Calculated properties

TlGaCl2F4 (C2/m) by r2SCAN+D3(BJ)-ATM (remark: doubtful: it includes the strain energy of another functional's geometry) -> formation energy referenced to the R-3 phases of TlGaF$_6$ and TlGaCl$_6$ 16.52 meV atom⁻¹
orthorhombic Ga$_6$PNSb$_4$ (#21) by MACE-MPA-0 (machine-learned potential) -> G$_{Hill}$ 24.08 GPa, polycrystalline Young's modulus (Hill) 63.51 GPa, highest zone-center phonon frequency of the computed cell 383.3 cm⁻¹, formation energy referenced to the I-4m2 phases of Ga$_3$NSb$_2$ and Ga$_3$PSb$_2$ 4.714 meV atom⁻¹, polycrystalline Poisson's ratio ν (Hill average) 0.319, hardness (Vickers, empirical estimate) 3.636 GPa
SrZrRhAl (F-43m) by PET-OMat-S (machine-learned potential) (remark: without LO-TO splitting) -> highest optical phonon frequency at Γ 253 cm⁻¹
orthorhombic YTeBr (#59), +2% biaxial strain parallel to (001), zero out-of-plane strain by LDA -> lowest Γ-point phonon frequency excluding acoustic modes (imaginary reported as negative) 48.97 cm⁻¹
rhombohedral cadmium(II) selenide (#160), -2% strain applied along the [1-100] axis by HSE06 -> computed bandgap energy 1.5 eV [experiment: unstrained CdSe (phase not stated): band gap 1.74 eV (bulk, direct)]
α-cristobalite germanium(IV) oxide (#92), -0.5% (100) biaxial strain by r2SCAN -> average volume per atom 15 A^3/atom [experiment: unstrained GeO2 (P42/mnm): volume 9.23 Å³/atom (diffraction)]
orthorhombic Cr$_4$N (#65), at 7.5 GPa by HSE06 -> lowest Γ-point phonon frequency excluding acoustic modes (imaginary reported as negative) -187.0 cm⁻¹
cubic BaAu$_5$ (#216) by r2SCAN -> N(E) within ~0.2 eV of E$_F$ 0.452 states/eV per atom, orientationally averaged unscreened plasma frequency 3.954 eV, bulk resistivity × MFP, directional mean 22.26 10⁻¹⁶ Ω m²
Zr$_2$CSn MAX phase by r2SCAN -> average volume per atom 18 A^3/atom
monoclinic K$_2$IBr$_3$ (#12) by r2SCAN -> highest zone-center phonon frequency of the computed cell 181.1 cm⁻¹
trigonal MgZnS$_2$ (#156), +2% strain applied along the [1-100] axis by PET-MAD-S 1.6 (machine-learned potential) -> strain-induced change in total energy 1.767 meV atom⁻¹, uniaxial stress (tension positive) 1.396 GPa
monoclinic Na$_2$AcYTe$_4$ (#10) by PBEsol -> ΔH$_f$ -1.3 eV atom⁻¹
orthorhombic MgPt$_2$Ni (#65), applied [010]–[100] shear of +2.25% by LDA -> magnetic moment per atom 0.0 Bohr magnetons per atom
monoclinic Zn$_3$Al$_3$SbAs$_2$Se$_3$ (#8) by HSE06 -> mass density 4.514 g/cm³, mean NN distance 2.462 Å, length of lattice vector a 7.085 Å, unit-cell edge length b 12.28 Å, c lattice constant 7.051 Å, cell angle beta (conventional cell) 109.5 °
eta-AuSn$_4$ (#68), +0.8% strain applied along the [001] axis by r2SCAN+SOC -> average volume per atom 25 A^3/atom [experiment: unstrained AuSn4 (Aea2): volume 24.84 Å³/atom (diffraction)]
tetragonal PdIn$_2$ (#140), +0.8% (100) biaxial strain by r2SCAN -> lowest Γ-point phonon frequency excluding acoustic modes (imaginary reported as negative) 71.87 cm⁻¹
orthorhombic InAlAsSb (#25), -1.2% (100) biaxial strain by r2SCAN -> maximum first-shell bond length around arsenic 2.644 Å, (100) out-of-plane strain 0.794 %
MoPt2Ni2 (C2/m) by HSE06 (remark: without LO-TO splitting) -> highest optical phonon frequency at Γ 224 cm⁻¹
rhombohedral Gd$_2$B (#166) by PBEsol -> lowest Γ-point phonon frequency excluding acoustic modes (imaginary reported as negative) 74.97 cm⁻¹
orthorhombic BeHg$_2$Cd$_2$S$_5$ (#44) by r2SCAN (remark: without LO-TO splitting) -> highest optical phonon frequency at Γ 500 cm⁻¹
monoclinic CdSbP (#5), +0.5% strain applied along the [100] axis by HSE06 (remark: without LO-TO splitting) -> highest optical phonon frequency at Γ 437 cm⁻¹
rhombohedral potassium metaniobate (#148) by PET-OMAD-S (machine-learned potential) -> average volume per atom 15 A^3/atom [experiment: KNbO3 (P4mm): volume 12.98 Å³/atom (diffraction)]
rhombohedral KNaSe$_6$At$_2$ (#146) by HSE06 -> computed smallest valence-to-conduction band gap at the same k-point 1.863 eV
trigonal HfZrSe$_3$Te (#156) by N12-SX -> computed bandgap energy 0.0 eV